DFT results

According to HSE12s, magnesium silicide in Fm-3m, #225 (at 6 GPa) has a volume of 19.4 Å³ per atom. In the lab, Mg2Si (Fm-3m) at ambient pressure shows a volume of 21.22 Å³/atom (diffraction).
According to GFN1-xTB (tight binding), GeSi<sub>5</sub>C<sub>2</sub> in Pmm2, #25 (+3.6% uniaxial strain along [100]) has an energy relative to the unstrained cell of 11.98 meV/atom and a uniaxial stress, positive in tension of 6.463 GPa.
At the hybrid DFT (HSE06) level, In<sub>2</sub>Al<sub>3</sub>As<sub>4</sub>Sb in R3m, #160 shows a volume of 26.4 Å³ per atom.
At the r2SCAN+D3(BJ)-ATM level, Ruddlesden–Popper Sr<sub>3</sub>Ti<sub>2</sub>O<sub>7</sub> (+0.8% biaxial strain in the (001) plane) shows a lowest optical phonon at the zone centre (negative if imaginary) of 56.75 cm⁻¹, a mean electronic relative permittivity of 4.897, a long-wavelength refractive index (mean over directions) of 2.213 and a birefringence (extraordinary less ordinary index) of -0.035. As measured, unstrained Sr3Ti2O7 (I4/mmm) has an electronic permittivity of 4.7 (powder, infrared reflectivity fit).
According to mBEEF, AgPt<sub>2</sub>Ga in I4/mmm, #139 (on the lattice of MgPt2Ga) has a density of states within about 0.2 eV of the Fermi level of 0.247 states/eV per atom and a mean Fermi velocity of 10.22 10⁵ m/s.
According to DFT (r2SCAN), InGaN<sub>2</sub> in R3m, #160 (at 16 GPa) has a change in volume of -8.007 %.
According to DFT (r2SCAN), AgSiP in R3m, #160 has an energy of formation of -0.07 eV per atom.
According to SevenNet-0 (machine-learned potential), BaIrF6 in R-3m has a bulk modulus of 47 GPa.
At the DFT-PBEsol level, SrAu<sub>2</sub>Ga in R-3m, #166 shows a lowest optical phonon at the zone centre (negative if imaginary) of 60.48 cm⁻¹, a resistivity from phonons at 300 K (in the basal plane) of 14.05 μΩ cm, a resistivity from phonons at 300 K (along c) of 83.09 μΩ cm, an electron-phonon coupling constant λ of 0.705 and an electrons' mean free path at 300 K of 6.250 nm.
At the DFT (LDA) level, Ag<sub>6</sub>Ga in C2/m, #12 shows a density of states within about 0.2 eV of the Fermi level of 0.283 states/eV per atom.
At the PET-OMat-S (machine-learned potential) level, Pb2CdSnTe4 in R3m shows an elastic constant C44 of 12.74 GPa, a Poisson's ratio (Hill average) of 0.349, a longitudinal speed of sound in a polycrystal of 2.552 km/s, a transverse speed of sound in a polycrystal of 1.228 km/s and an elastic Debye temperature of 128.0 K.
At the SevenNet-l3i5 (machine-learned potential) level, WV<sub>2</sub>C<sub>2</sub> in R-3m, #166 (remark: without LO-TO splitting) shows a top optical phonon of 492 cm⁻¹.